ordered Hf0.25Zr0.75C (space group Pm-3m, No. 221)
functional: optB88-vdW
remark: doubtful: it includes the strain energy of another functional's geometry
heat of formation: -1.07 eV/atom

alpha-GeTe, -1.5% biaxial strain in the (11-20) plane
functional: SevenNet-0 (machine-learned potential)
cell volume per atom: 27.8 Å³ per atom
experiment: unstrained GeTe (Fm-3m): volume = 26.81 Å³/atom (diffraction)